## NiAs-type CrTe(11-20) surface (P6_3/mmc, no. 194), thickness t = 6.1 Å
HSE06 results
net spin moment: 2.00 μB per atom

## orthorhombic Fe2CoCu (Pmmm, no. 47)
LDA results
net spin moment: 1.59 μB per atom

## MnBi2Se2Te2 (R3m), sheet, 1 layer
LDA results
net spin moment: 0.71 μB per atom

## Sr4ZrTiMn2O12 (I4/mmm)
PBEsol results
remark: not the ground state
net spin moment: 0.30 μB per atom

## Co3Fe (Pm-3m)
PBEsol results
net spin moment: 1.86 μB per atom

## cubic FeMn (Pm-3m, no. 221)
PBEsol results
net spin moment: 1.52 μB per atom

## bcc Fe(001) surface (Im-3m, no. 229), thickness t = 9.8 Å
PBEsol results
net spin moment: 2.39 μB per atom

## Fe3Co2 (R-3m)
PBEsol results
net spin moment: 2.25 μB per atom

## tetragonal CoNiIn2 (P4/mmm, no. 123)
r2SCAN results
net spin moment: 0.29 μB per atom

## CuNi3, (111)-oriented slab, thickness ≈ 8 Å, Co substituted for the outermost Cu
PBEsol results
net spin moment: 0.68 μB per atom

## Ni (Fm-3m), (110) surface, 18.4 Å film
RPBE results
net spin moment: 0.66 μB per atom

## cubic Co4Cu7Si (P-43m, no. 215)
rev-vdW-DF2 results
net spin moment: 0.33 μB per atom

## orthorhombic VTaO4 (Cmmm, no. 65)
PBEsol results
net spin moment: 0.33 μB per atom

## rhombohedral NaSr3IrO6 (R-3c, no. 167)
PBEsol results
net spin moment: 0.18 μB per atom

## orthorhombic FeCoPt(100) surface (Imm2, no. 44), thickness t = 6.6 Å
PBEsol results
net spin moment: 1.68 μB per atom

## orthorhombic FeNi2(110) surface (Pmmm, no. 47), thickness t = 8.1 Å
PBEsol results
net spin moment: 1.33 μB per atom

## tetragonal CrTaO4(110) surface (I4_1md, no. 109), thickness t = 9.3 Å
HSE06 results
net spin moment: 0.50 μB per atom

## tetragonal CrTiHfN3(110) surface (I4mm, no. 107), thickness t = 4.3 Å
LDA results
net spin moment: 0.27 μB per atom

## B2 FeRh (Pm-3m)
WC results
net spin moment: 2.11 μB per atom
measured: saturation moment per atom = 1.85 μB (CsCl-type, polycrystal, 52.0 at.% Rh; high-temperature ferromagnetic phase, extrapolated to 0 K, magnetization)

## tetragonal TiNbO4(100) surface (I-4m2, no. 119), thickness t = 5.9 Å
PBE results
net spin moment: 0.07 μB per atom

## rhombohedral NaGdSSe(11-20) surface (R3m, no. 160), thickness t = 8.1 Å
PBEsol results
net spin moment: 1.75 μB per atom

## VMo2GeSi5 (Cm), (010) surface, 6.8 Å film
PBEsol results
net spin moment: 0.13 μB per atom

## tetrataenite (NiFe), (110) surface plane, thickness t = 5.2 Å
r2SCAN results
net spin moment: 1.81 μB per atom

## L21 Ni2MnSn(110) surface, thickness t = 6.4 Å
PBE results
net spin moment: 1.12 μB per atom

## CrF3 (R-3c), (10-10) surface, 7.1 Å film
PBEsol results
net spin moment: 0.75 μB per atom

## NbMnP (Pnma), (010) surface, 3.6 Å film
r2SCAN results
net spin moment: 0.61 μB per atom

## tetragonal Ni3Fe (I4/mmm, no. 139)
LDA results
net spin moment: 1.09 μB per atom
measured: Ni3Fe (Pm-3m): saturation moment per atom = 1.183 μB (magnetic induction)

## orthorhombic FeNiB (Ima2, no. 46)
PBEsol results
net spin moment: 0.69 μB per atom

## IrPt, (010) film, about 8 Å thick, with Co for the outermost Ir
PBEsol results
net spin moment: 0.62 μB per atom

## L11 NiCu(10-10) surface (R-3m, no. 166), thickness t = 5.7 Å
PBE results
net spin moment: 0.21 μB per atom

## SbTiO3 (R3m), (11-20) surface, 8.5 Å film
PBEsol results
net spin moment: 0.17 μB per atom

## Ti2Co3Al3 (R3m)
PBEsol results
net spin moment: 0.54 μB per atom